DFT results

compound & symmetry & system & method & remark & result & measured \\
\hline
fcc Ag & - & - & PBEsol & - & density of states within about 0.2 eV of the Fermi level 0.263 states/eV per atom; mean Fermi velocity 14.21 10⁵ m/s; shear modulus (Hill average) 34.89 GPa; Young's modulus (Hill average) 95.31 GPa; elastic constant C11 143.2 GPa; elastic constant C12 106.2 GPa & shear modulus = 29 GPa (fcc), Young's modulus = 76 GPa (fcc, 293 K), C11 = 124 GPa (single crystal, 300 K), C12 = 93.4 GPa (fcc, 298 K) \\
HfTaAlC (hafnium tantalum aluminum carbide) & P-3m1 & - & AM05 & - & density of states within about 0.2 eV of the Fermi level 0.307 states/eV per atom & - \\
CsLiCu2Cl6 (cesium lithium copper chloride) & I-4m2 & at 1.5 GPa & PBE+D3(BJ) & - & density of states within about 0.2 eV of the Fermi level 0.188 states/eV per atom & - \\
WMo2 & Fmmm & +2% uniaxial strain along [001], other dimensions held & LDA & - & density of states within about 0.2 eV of the Fermi level 0.555 states/eV per atom; mean Fermi velocity 7.674 10⁵ m/s & - \\
La3Ag intermetallic & P63/mmc & - & r2SCAN & - & density of states within about 0.2 eV of the Fermi level 1.091 states/eV per atom & - \\
Ir2Pd3 intermetallic & Immm & +2.4% shear strain between [001] and [100] & PBEsol & - & density of states within about 0.2 eV of the Fermi level 1.337 states/eV per atom; energy relative to the unstrained cell 2.093 meV/atom; shear stress 1.951 GPa & - \\
MnCo intermetallic & Pm-3m & +3% biaxial strain in the (111) plane, other dimensions held & LDA & - & density of states within about 0.2 eV of the Fermi level 1.025 states/eV per atom; mean Fermi velocity 2.687 10⁵ m/s; spin polarisation near the Fermi level 80.05 %; largest spin moment on one atom 2.628 μB; energy relative to the unstrained cell 33.05 meV/atom; mean in-plane stress, positive in tension 15.23 GPa & - \\
MoC (molybdenum carbide) & P63/mmc & - & vdW-DF2 & - & density of states within about 0.2 eV of the Fermi level 0.369 states/eV per atom & - \\
Sc2V2PtCu intermetallic & P4/mmm & - & WC & - & density of states within about 0.2 eV of the Fermi level 0.926 states/eV per atom & - \\
ZrTe2 (zirconium telluride) & P-3m1 & +1% biaxial strain in the (0001) plane & r2SCAN & - & density of states within about 0.2 eV of the Fermi level 0.249 states/eV per atom; mean Fermi velocity 4.843 10⁵ m/s & - \\
Pb2CGe & Pmn21 & - & PW91 & - & density of states within about 0.2 eV of the Fermi level 0.124 states/eV per atom & - \\
hexagonal close-packed W & - & - & r2SCAN & - & density of states within about 0.2 eV of the Fermi level 0.865 states/eV per atom; mean Fermi velocity 5.426 10⁵ m/s & - \\
In2NP & R3m & - & LDA & - & density of states within about 0.2 eV of the Fermi level 0.128 states/eV per atom & - \\
AuCdPb8 intermetallic & C222 & - & PBE & doubtful & density of states within about 0.2 eV of the Fermi level 0.403 states/eV per atom & - \\
HgMnSSe & P3m1 & on the lattice of HgZnSSe & PBEsol & doubtful & density of states within about 0.2 eV of the Fermi level 0.153 states/eV per atom; spin polarisation near the Fermi level -17.40 % & - \\
PdZr3Ni2Si3 (palladium zirconium nickel silicide) & P3m1 & - & PBEsol & - & density of states within about 0.2 eV of the Fermi level 0.566 states/eV per atom & - \\
ZrTa2WC4 (zirconium tantalum tungsten carbide) & Cmmm & +1% biaxial strain in the (010) plane & WC & - & density of states within about 0.2 eV of the Fermi level 0.305 states/eV per atom; energy relative to the unstrained cell 5.547 meV/atom; mean in-plane stress, positive in tension 7.825 GPa & - \\
Ni3Cd3Te4 (nickel cadmium telluride) & Pm & -2.4% biaxial strain in the (010) plane & PBEsol & - & density of states within about 0.2 eV of the Fermi level 0.487 states/eV per atom; energy relative to the unstrained cell 6.674 meV/atom; mean in-plane stress, positive in tension -2.089 GPa & - \\
Ga3InBi4 & Cm & - & r2SCAN+D3(BJ) & doubtful & density of states within about 0.2 eV of the Fermi level 0.052 states/eV per atom & - \\
Sr2CdInBi4 & I-4m2 & - & LAK & - & density of states within about 0.2 eV of the Fermi level 0.270 states/eV per atom & - \\
moncheite (PtTe2) & - & - & LDA & - & density of states within about 0.2 eV of the Fermi level 0.430 states/eV per atom; mean Fermi velocity 5.567 10⁵ m/s & - \\
ZrMoCN & P3m1 & - & LDA & - & density of states within about 0.2 eV of the Fermi level 0.757 states/eV per atom; mean Fermi velocity 2.854 10⁵ m/s & - \\
IrCu5 intermetallic & R-3m & - & PBE & - & density of states within about 0.2 eV of the Fermi level 0.629 states/eV per atom & - \\
Ga5Te3S2 & I4/mmm & at 1 GPa & PBE+D3(BJ) & - & density of states within about 0.2 eV of the Fermi level 0.344 states/eV per atom & - \\